Calculated properties

[HSE] NH4FeS2O8 (R3, #146): largest absolute integrated magnetization in any Fe atomic sphere = 4.12 μ_B
[HSE] Ra4CaU3O12 (C2/m): largest absolute integrated magnetization in any U atomic sphere = 1.57 μ_B
[HSE] NH4FeBr3 (P1): largest absolute integrated magnetization in any Fe atomic sphere = 3.62 μ_B
[HSE] FeSb(P2O7)2 (Pna21): largest absolute integrated magnetization in any Fe atomic sphere = 4.13 μ_B
[HSE] SnMnTeO6 (P321, #150): largest absolute integrated magnetization in any Mn atomic sphere = 4.25 μ_B [experimental value: ordered moment = 5.1 μB (chiral trigonal, MnSb2O6 type, for Mn, 3 K, neutron powder diffraction)]
[HSE] Fr2MnCl4 (I4/mmm): largest absolute integrated magnetization in any Mn atomic sphere = 4.48 μ_B
[HSE] BaSr7MnTi7O24 (R3m): largest absolute integrated magnetization in any Mn atomic sphere = 2.62 μ_B
[HSE] KCrF3 (I4/mcm): largest absolute integrated magnetization in any Cr atomic sphere = 3.11 μ_B [experimental value: KCrF3 (C2/m): ordered moment = 3.34 μB (for Cr, at 10 K, by neutron diffraction, on a polycrystal)]
[HSE] NaCrF4 (P21/c): largest absolute integrated magnetization in any Cr atomic sphere = 2.39 μ_B
[HSE] Rh2MgBa3O9 (P6_3/mmc, #194): largest absolute integrated magnetization in any Rh atomic sphere = 0.89 μ_B, largest absolute integrated magnetization in any O atomic sphere = 0.25 μ_B
[HSE] NiV2O6 (Amm2): largest absolute integrated magnetization in any Ni atomic sphere = 1.69 μ_B
[HSE] NiRhTeO6 (P42nm): largest absolute integrated magnetization in any Ni atomic sphere = 1.72 μ_B, largest absolute integrated magnetization in any Rh atomic sphere = 0.58 μ_B, largest absolute integrated magnetization in any O atomic sphere = 0.13 μ_B
[HSE] UNa3O4 (P2/c, #13): largest absolute integrated magnetization in any U atomic sphere = 0.85 μ_B
[HSE] HoCoB5O10 (P21/c) (remark: 4f moments left out): largest absolute integrated magnetization in any Co atomic sphere = 2.63 μ_B
[HSE] InFeRbCl6 (C2, #5): largest absolute integrated magnetization in any Fe atomic sphere = 3.62 μ_B
[HSE] FeSr2F7 (P2_1/c, #14): largest absolute integrated magnetization in any Fe atomic sphere = 4.14 μ_B